Within HSE06, K2MgGeSeS3 (Cm) is found to have a calculated electronic band gap of 3.69 eV.
Ir2Rh2Cu intermetallic (Cm) was studied in HISS, where its calculated electronic band gap equals 0.00 eV.
gallium vanadate (I41/amd) (on the lattice of ScVO4) was studied in GW (G0W0@r²SCAN), where its calculated electronic band gap equals 3.92 eV.
SrCu2SiS4 (I-42m) was studied in mBJ, where its calculated electronic band gap equals 1.90 eV. Experiment gives SrCu2SiS4 (trigonal) a band gap of 3.4 eV.
Mg2Sc2Ag3Zn intermetallic (P-4m2) was studied in HSE12s, where its calculated electronic band gap equals 0.00 eV.
ZrPd2Ga intermetallic (Fm-3m) was studied in HSE12, where its calculated electronic band gap equals 0.00 eV.
rock-salt strontium sulfide (Fm-3m) was studied in r2SCAN, where its calculated electronic band gap equals 2.90 eV. When SrS (Fm-3m) is measured, the band gap is 4.32 eV (an indirect gap, at an unstated temperature).
KCsH2S2 (Pm) was studied in r2SCAN, where its calculated electronic band gap equals 3.53 eV.
BiHgOSe (C2) (on the lattice of HgBiOS) was studied in B1WC, where its calculated electronic band gap equals 1.57 eV.
Within r2SCAN, boron nitride (Fmm2) (+2% biaxial strain in the (010) plane) is found to have a calculated electronic band gap of 3.79 eV. Experimentally, unstrained BN (hexagonal, P63/mmc) has a band gap of 6.5 eV (approximate).
NaRhF6 (R-3) was studied in HSE06, where its calculated electronic band gap equals 1.88 eV.
Within PBEsol+D3, ICl3 (P-1) (at 4 GPa) is found to have a calculated electronic band gap of 0.72 eV.
Within WC, gallium aluminum nitride (GaAlN2) (Cm) (+2.25% uniaxial strain along [100]) is found to have a calculated electronic band gap of 2.85 eV.
MnGeF6 (P-1) was studied in HSE06, where its calculated electronic band gap equals 5.17 eV.
Al2PBi (Pmc21) was studied in LDA, where its calculated electronic band gap equals 0.27 eV.
Within HSE06, Ga2ZnSiAs3P (Cm) is found to have a calculated electronic band gap of 1.82 eV.
Within rev-vdW-DF2, Zn2Be3SeTe4 (R3m) (-1.5% uniaxial strain along [11-20]) is found to have a calculated electronic band gap of 1.11 eV.
Within HSE06, lead cadmium tin selenide (PbCdSn2Se4) (C2/m) is found to have a calculated electronic band gap of 0.76 eV.
Within HSEsol, 15R-zinc sulfide (+4.5% biaxial strain in the (0001) plane, other dimensions held) (remark: doubtful: a label or description may not fit the structure that was computed) is found to have a calculated electronic band gap of 2.81 eV. Measurements on unstrained ZnS (phase not stated) find a band gap of 3.6 eV (bulk).
Within rVV10, SnTe2 (P-3m1) is found to have a calculated electronic band gap of 0.00 eV.
Within HSE06, niobium (Fddd) (+0.75% biaxial strain in the (010) plane) is found to have a calculated electronic band gap of 0.00 eV. In experiments on unstrained Nb (phase not stated), the band gap is 0 eV (a metal, no gap).
Within HSE06, TiHf2SiO8 (I-4m2) is found to have a calculated electronic band gap of 5.34 eV.
TiPt4Al intermetallic (Cmmm) was studied in TM, where its calculated electronic band gap equals 0.00 eV.
Within r2SCAN, TaWMo4 intermetallic (Cmmm) is found to have a calculated electronic band gap of 0.00 eV.